First-principles data

We ran r²SCAN+rVV10 on Rb₂OsTaO₆ in Imma and found that its calculated smallest direct band-gap energy Eg,dir is 1.15 eV.
We ran hybrid DFT (HSE06) on Cs3AuSe2 in R-3c and found that its calculated smallest direct band-gap energy Eg,dir is 2.86 eV.
When (HClO)(IClO) in P2₁ is calculated with hybrid DFT (HSE06), the calculated smallest direct band-gap energy Eg,dir is 2.24 eV.
When ellisite (Tl₃AsS₃) is calculated with r²SCANh, the calculated smallest direct band-gap energy Eg,dir is 1.92 eV, the calculated SOC-corrected band gap is 1.75 eV, the D_calc is 6.68 g/cc and the energy above the convex hull of competing phases is 5 meV per atom. Measurements on it find a density of 7.18 g/cm³ (ellisite, calculated from X-ray cell).
We ran hybrid DFT (HSE06) on Nd2CuO4 in Cmce (remark: 4f levels left out) and found that its calculated smallest direct band-gap energy Eg,dir is 3.53 eV.
We ran hybrid DFT (HSE06) on Li2PbSiS4 in I-42m and found that its calculated smallest direct band-gap energy Eg,dir is 3.12 eV. Experimentally, it has a band gap of 2.51 eV (tetragonal).
When FeMoO4 in P2/c is calculated with r²SCAN+U, the calculated smallest direct band-gap energy Eg,dir is 0.80 eV.
When CuAuO in I4/mmm is calculated with hybrid DFT (HSE06), the calculated smallest direct band-gap energy Eg,dir is 2.40 eV, the D_calc is 9.38 g/cc and the energy above the convex hull of competing phases is 405 meV per atom.
When CaPu₂O₆ in C2/c is calculated with DFT (r2SCAN), the calculated smallest direct band-gap energy Eg,dir is 0.64 eV.
We ran r²SCAN+U on La₂MnFeO₆ in R3̄ and found that its calculated smallest direct band-gap energy Eg,dir is 1.65 eV.
We ran hybrid DFT (HSE06) on Na₂HgSnSe₄ in Pmn2₁ and found that its calculated smallest direct band-gap energy Eg,dir is 1.65 eV.
When ZrSnS3 in Pnma is calculated with DFT (r2SCAN), the calculated smallest direct band-gap energy Eg,dir is 1.26 eV. Experiment gives it a band gap of 1.16 eV (powder, optical measurement).
We ran DFT (r2SCAN) on NaRhGeO₄ in P2₁/m and found that its calculated smallest direct band-gap energy Eg,dir is 2.27 eV.
When CsLa₂CuSe₆ in C2/m is calculated with hybrid DFT (HSE06), the calculated smallest direct band-gap energy Eg,dir is 0.89 eV.
When Cs₂PbHgCl₆ in P2₁/c is calculated with r²SCAN+rVV10, the calculated smallest direct band-gap energy Eg,dir is 2.57 eV.
We ran hybrid DFT (HSE06) on LiCuHgCl4 in I-4 and found that its calculated smallest direct band-gap energy Eg,dir is 2.23 eV.
When TlBr in Cmcm is calculated with hybrid DFT (HSE06), the calculated smallest direct band-gap energy Eg,dir is 2.63 eV. Experiment gives TlBr (Pm-3m) a smallest direct gap of 3.05 eV (optical).
We ran DFT (r2SCAN) on LaRhSbO6 in P312 and found that its calculated smallest direct band-gap energy Eg,dir is 0.34 eV.
When NaAl(PO4)F in C2/c is calculated with hybrid DFT (HSE06), the calculated smallest direct band-gap energy Eg,dir is 7.78 eV.
When BaVO₃ in P6₃/mmc is calculated with r²SCAN+U, the calculated smallest direct band-gap energy Eg,dir is 0.86 eV.
We ran r²SCANh on RbAuO₂ in Pmn2₁ and found that its calculated smallest direct band-gap energy Eg,dir is 2.60 eV, its D_calc is 7.83 g/cc and its energy above the convex hull of competing phases is 102 meV per atom. Experimentally, RbAuO2 (KCuO2 type, Cmcm) has a density of 6.2 g/cm³ (X-ray diffraction).
When CsCu₃TiS₄ in C222₁ is calculated with hybrid DFT (HSE06), the calculated smallest direct band-gap energy Eg,dir is 2.64 eV.
We ran hybrid DFT (HSE06) on SbAsO₄ in P2₁/m and found that its calculated smallest direct band-gap energy Eg,dir is 4.91 eV.
When Ba₃BiN in Pm3̄m is calculated with DFT (r2SCAN), the calculated smallest direct band-gap energy Eg,dir is 0.14 eV.
We ran hybrid DFT (HSE06) on Hg₃SeS₂ in C2 and found that its calculated smallest direct band-gap energy Eg,dir is 1.80 eV.
We ran DFT (PBE) on FeTaO₄ in P2/c and found that its calculated smallest direct band-gap energy Eg,dir is 0.91 eV.
We ran hybrid DFT (HSE06) on LuOBr in Pmmn and found that its calculated smallest direct band-gap energy Eg,dir is 5.78 eV.
We ran r²SCAN+U on Li₃Cr₂O₅ in P1 and found that its calculated smallest direct band-gap energy Eg,dir is 0.50 eV.
We ran hybrid DFT (HSE06) on Cs₂TeF₆ in P3m1 and found that its calculated smallest direct band-gap energy Eg,dir is 5.88 eV.
When Ti₇F₂₇ in P1 is calculated with r²SCAN+U, the calculated smallest direct band-gap energy Eg,dir is 1.79 eV.
When rutile TiO2 in P42/mnm is calculated with hybrid DFT (HSE06), the calculated smallest direct band-gap energy Eg,dir is 3.38 eV. Measurements on TiO2 (P42/mnm) find a smallest direct gap of 3.2 eV (rutile).
When Tl₂CdSnSe₄ in I4̄2m is calculated with HSEsol, the calculated smallest direct band-gap energy Eg,dir is 0.96 eV, the D_calc is 7.25 g/cc and the energy above the convex hull of competing phases is -14 meV per atom. Measurements on it find a band gap of 1.39 eV (optical) and a density of 7.144 g/cm³ (α, tetragonal, calculated from X-ray lattice parameters).